Computed values

GW (G₀W₀@r2SCAN) gives tetragonal beryllium acetylide [P4_2/mnm, No. 136] a calculated smallest direct gap of 3.525 eV. HSE06 hybrid DFT predicts that K2Ca2BiAs [P4mm] (-0.75% biaxial strain in the (001) plane) has a calculated smallest direct gap of 1.683 eV. r2SCAN meta-GGA predicts that monoclinic RbKO2 [C2/c, No. 15] (+2.25% axial strain in the [001] direction) has a calculated smallest direct gap of 2.746 eV. HSE06 hybrid DFT predicts that orthorhombic SnZn4Se5 [Imm2, No. 44] (-0.5% biaxial strain parallel to (001)) has a calculated smallest direct gap of 1.712 eV. HSE06 hybrid DFT predicts that rhombohedral LiScPb2O6 [R3, No. 146] ([11-20] axis strained by +1.6%, remaining dimensions unchanged) has a calculated smallest direct gap of 2.208 eV. DD-RSH-CAM gives monoclinic arsenic sulfoiodide [P2_1/m, No. 11] (lattice fixed to that of AsSBr) a calculated smallest direct gap of 1.837 eV. HSE06 hybrid DFT gives monoclinic MoWS2Se2 [Cm, No. 8] a calculated smallest direct gap of 1.966 eV. When MoWS2Se2 (alloy, P63/mmc) is measured, the optical gap is 1.74 eV (nanostructure, UV-Vis absorbance). HSEsol predicts that K2ThBr6 [P-31m] has a calculated smallest direct gap of 5.569 eV. RS-DDH gives tetragonal B5N4P [I-4, No. 82] a calculated smallest direct gap of 5.130 eV. HISS+SOC predicts that rhombohedral Zn2STe [R3m, No. 160] has a calculated smallest direct gap of 1.264 eV. HSE06 hybrid DFT predicts that trigonal Cd5ZnSe2Te4 [P3m1, No. 156] has a calculated smallest direct gap of 1.149 eV and a hole mass (harmonic mean over directions) of 0.277 m_e. HSE06 hybrid DFT predicts that tetragonal Cu4ZrS4 [I-42m, No. 121] (+1.6% biaxial strain in (110), no Poisson relaxation) has a calculated smallest direct gap of 2.925 eV.